{"formula": "Pd2GeSi", "sg": "Pmc21", "case": "(010) surface, 6.3 Å film", "xc": "MACE-MPA-0 (machine-learned potential)", "surface energy per unit area [J/m2]": 1.39}
{"formula": "wurtzite indium phosphide", "xc": "HSE06@PBE", "computed minimum direct band gap [eV]": 1.325, "experiment": "InP (P63mc): band gap 1.42 eV (nanostructure, 300 K, photoluminescence)"}
{"formula": "trigonal SiGe5C6", "sg": "P31m", "case": "P at the C position (site 2 of 3), 1/18 substitution", "xc": "AM05", "remark": "doubtful: it includes the strain energy of another functional's geometry", "energy of substitution [eV]": 2.04}
{"formula": "trigonal SnTlRbF6(11-20) surface", "sg": "P3m1", "case": "thickness t = 12.4 Å", "xc": "r2SCAN", "electron affinity [eV]": 2.46}
{"formula": "tetragonal AlNaSi", "sg": "P4/nmm", "case": "Mg at the Na position, with 25% magnesium", "xc": "PBEsol", "electronic DOS in a window of about ±0.4 eV centered on the Fermi energy [states/eV per atom]": 0.228}
{"formula": "monoclinic HfGe2SiO8", "sg": "Pm", "xc": "revPBE", "remark": "doubtful: it includes the strain energy of another functional's geometry", "ΔHf [eV atom⁻¹]": -2.07}
{"formula": "monoclinic SnMg2Ge5O8", "sg": "Pm", "xc": "WC", "volume [Å³/atom]": 13.7}
{"formula": "triclinic ZnMg3Si4N8", "sg": "P1", "xc": "PBE", "theoretical density [g cm⁻³]": 3.496, "average nearest-neighbor distance [Å]": 1.834, "unit cell dimension a [Å]": 5.041, "lattice parameter b [Å]": 5.301, "lattice parameter c [Å]": 6.446, "average distance from Zn to its 4 nearest neighbors [Å]": 2.082}
{"formula": "hexagonal TaWS4", "sg": "P-6m2", "case": "Br at the S position (next to 3 Ta), 1/16 substitution", "xc": "rev-vdW-DF2", "electronic DOS in a window of about ±0.4 eV centered on the Fermi energy [states/eV per atom]": 0.248}
{"formula": "trigonal NbSi7C8", "sg": "P3m1", "case": "Ga at the Si position (site 6 of 7), with 14.3% gallium", "xc": "LDA", "electronic DOS in a window of about ±0.4 eV centered on the Fermi energy [states/eV per atom]": 0.157}
{"formula": "cubic InLi3(110) surface", "sg": "Fm-3m", "case": "thickness t = 9.4 Å", "xc": "RPBE", "remark": "doubtful", "electronic DOS in a window of about ±0.2 eV centered on the Fermi energy [states/eV per atom]": 0.443}
{"formula": "rhombohedral Zn3CdMg2O6", "sg": "R3", "xc": "SevenNet-0 (machine-learned potential)", "bulk modulus B0 [GPa]": 118}
{"formula": "monoclinic GaIn3As2Sb2(010) surface", "sg": "Cm", "case": "thickness t = 8.8 Å", "xc": "HSE06", "computed minimum direct band gap [eV]": 1.375}
{"formula": "AgCrSeTe", "sg": "R3m", "case": "(11-20) surface, 5.6 Å film", "xc": "LDA", "net magnetization [μB/atom]": 0.75}
{"formula": "monoclinic PdTiSi2(010) surface", "sg": "P21/m", "case": "thickness t = 3.5 Å", "xc": "PBEsol", "electronic DOS in a window of about ±0.2 eV centered on the Fermi energy [states/eV per atom]": 0.831}
{"formula": "WMoS2Te2", "sg": "Pm", "case": "sheet, 1 layer", "xc": "LDA", "vacuum work function [eV]": 5.08}
{"formula": "tetragonal ordered Zr0.5Ti0.5O2", "sg": "I-4m2", "xc": "PET-MAD-S 1.6 (machine-learned potential)", "volume [Å³/atom]": 12.9}
{"formula": "1T-hafnium diselenide", "sg": "P-3m1", "case": "Sb at the Se position, 1/18 substitution", "xc": "r²SCAN+D3(BJ)", "remark": "doubtful", "energy of substitution [eV]": 2.88}
{"formula": "Co2Ni2AlIn3", "sg": "I4mm", "xc": "PET-OMat-S (machine-learned potential)", "volume [Å³/atom]": 14.6}
{"formula": "tetragonal titanium orthosilicate(110) surface", "sg": "I41md", "case": "thickness t = 4.4 Å", "xc": "RPBE", "valence band maximum below the vacuum level [eV]": 7.91}
{"formula": "trigonal Sn2SiGe3", "sg": "P3m1", "case": "neutral Ge-on-Si antisite defect, 24-atom supercell, elemental reference states", "xc": "PBEsol", "E_form [eV]": -0.17}
{"formula": "Li3Ga2", "sg": "R-3m", "case": "Sn substituting for Ga, 1 in 14", "xc": "PBEsol", "unit cell dimension a [Å]": 4.365, "lattice parameter c [Å]": 13.88, "doped-site bond distance d_avg, averaged over the 14 nearest neighbours [Å]": 2.941, "volumetric strain based on volume per atom [%]": 1.770}
{"formula": "orthorhombic ZnCd3S2Te2", "sg": "Cmm2", "case": "neutral vacant Cd site (site 1 of 2), 32-atom supercell, elemental reference states", "xc": "PBE+D4", "remark": "doubtful: it includes the strain energy of another functional's geometry", "E_form [eV]": 2.49}
{"formula": "tetragonal ordered PdSi0.25Ge0.75", "sg": "I4mm", "xc": "LDA", "electronic DOS in a window of about ±0.4 eV centered on the Fermi energy [states/eV per atom]": 0.260}